r2SCAN run on Rb3Au3Sb2 (R-3m, no. 166) finished: V/N = 33.8 Å³ per atom [observed: volume 32.49 Å³/atom (diffraction)]